Simulation summary

1. CrZn3Tl2Se4 (space group No. 115), fixed CrCo3Tl2Se4 cell: rev-vdW-DF2 magnetization M 0.35 μB/atom
2. VWS4 (space group No. 164): PBE+D3(BJ) magnetization M 0.13 μB/atom
3. CaCrO3 (space group No. 221), at 2.5 GPa: DFT-PBE magnetization M 0.40 μB/atom
4. LaY3Mn4O12 (space group P-42m): DFT-r2SCAN magnetization M 0.80 μB/atom
5. La2MnAlO6 (space group No. 123), at 5 GPa: DFT-PBE (remark: doubtful) magnetization M 0.35 μB/atom
6. FeCo2Ni4Au (space group Pmm2), on the lattice of FeCo2Ni4Cu: vdW-DF2 magnetization M 0.99 μB/atom
7. CsV2PtAu (space group No. 14): DFT-PBE magnetization M 0.00 μB/atom
8. VPtS2Se2 (space group No. 10): r2SCAN+rVV10 magnetization M 0.21 μB/atom
9. Fe6CoPd (space group Amm2), on the lattice of Fe6CoNi: SCAN magnetization M 2.32 μB/atom
10. RuRhCo2 (space group C2/m), +2% biaxial strain in the (100) plane: DFT-PBE magnetization M 0.83 μB/atom
11. Mn6InSb (space group No. 187), antiferromagnetic order between adjacent (0001) planes: DFT (LDA) magnetization M 0.02 μB/atom
12. Na4FeO3 (space group Cc): DFT-r2SCAN magnetization M 0.00 μB/atom
13. MnHfO2Br2 (space group No. 25), +3.6% strain along [010], no Poisson relaxation: vdW-DF-C09 magnetization M 0.00 μB/atom
14. TlNiHfF7 (space group No. 63): PBE+U magnetization M 0.20 μB/atom
15. Sr4Sc2Co2O9 (space group No. 69): PBE+U magnetization M 0.00 μB/atom
16. LiLa2FeO6 (space group No. 148): DFT-HSE06 magnetization M 0.30 μB/atom
17. MnAu2 (space group No. 139): DFT-PBEsol magnetization M 1.33 μB/atom; vs experiment: saturation moment per atom 1.16 μB (tetragonal, in a saturating field, field-induced ferromagnetic state, extrapolated to infinite field and 0 K, magnetization)
18. FePd (space group No. 221): SCAN (remark: not the ground state) magnetization M 1.75 μB/atom; vs experiment: Fe0.5Pd0.5 (alloy, Fm-3m): saturation moment per atom 1.586 μB
19. Li3Fe3PdO8 (space group No. 166), (0001) in-plane biaxial strain of +1.6%, no out-of-plane cell relaxation: DFT-r2SCAN magnetization M 1.00 μB/atom
20. MnSnO3 (space group No. 148), fixed MnGeO3 cell: mBJ magnetization M 0.00 μB/atom
21. Ba3ZrOsO7 (space group No. 107), fixed Sr3ZrOsO7 cell: optB88-vdW magnetization M 0.00 μB/atom
22. MnTi2P2O10 (space group No. 43): DFT-r2SCAN magnetization M 0.33 μB/atom
23. Ti2AlRuO6 (space group R3): rSCAN magnetization M 0.10 μB/atom
24. MnPtNi6 (space group Pmm2), on the lattice of MnCoNi6: DFT-PBEsol magnetization M 0.86 μB/atom